DFT results

compound; space group; system; measured; method; remark; highest-frequency Γ mode without LO–TO splitting [cm^-1]
RbAu4Al6; P-6m2; -; -; PET-OMat-S (machine-learned potential); without LO-TO splitting; 290
La2YScO6; P3m1; -; -; SevenNet-l3i5 (machine-learned potential); without LO-TO splitting; 568
ordered Sc₀.₅Ga₀.₅N; R3̄m; lattice parameters set to ScAlN₂ values; -; rev-vdW-DF2; without LO-TO splitting; 681
Cr₃GaO; Pm3̄m; -; -; SevenNet-l3i5 (machine-learned potential); without LO-TO splitting; 524
HfSb; Pm3̄m; -; -; DFT-PBEsol; without LO-TO splitting; 135
ScInAl₂S₆; R3; -; -; DFT-PBEsol; without LO-TO splitting; 363
AuCuSn₂; Pmma; -; -; PET-OMat-S (machine-learned potential); without LO-TO splitting; 191
AlTaO4; P-4m2; -; -; DFT-PBE; without LO-TO splitting; 747
GaAlPSb; P3m1; -; -; MACE-MPA-0 (machine-learned potential); without LO-TO splitting; 368
zinc-blende silicon carbide; -; uniaxial [001] strain of -1%; unstrained SiC (3C (zinc blende), F-43m): highest zone-centre phonon = 797.5 cm⁻¹ (292 K, FTIR reflectance); non-SCC DFTB (tight binding); without LO-TO splitting; 775
lithium fluoride (LiF); -; uniaxial [001] strain of +1.6%; unstrained LiF (Fm-3m): highest zone-centre phonon = 305.2 cm⁻¹; DFT (LDA); without LO-TO splitting; 364
ordered In₀.₈Al₀.₂Sb; Imm2; -; -; DFT-PBEsol; without LO-TO splitting; 297
Na₂PtH₆; Fm3̄m; -; -; DFT-PBEsol; without LO-TO splitting; 2116
ordered Hf₀.₅Zr₀.₅Cl₄; P2; -; -; PET-OMat-S+D3(BJ) (machine-learned potential); without LO-TO splitting; 392
Sn₂Si₃CGe₄; R3m; -; -; PET-MAD-S 1.6 (machine-learned potential); without LO-TO splitting; 759
Ta₂MoHg; Fm3̄m; P = 8 GPa; -; PET-OMat-S (machine-learned potential); without LO-TO splitting; 191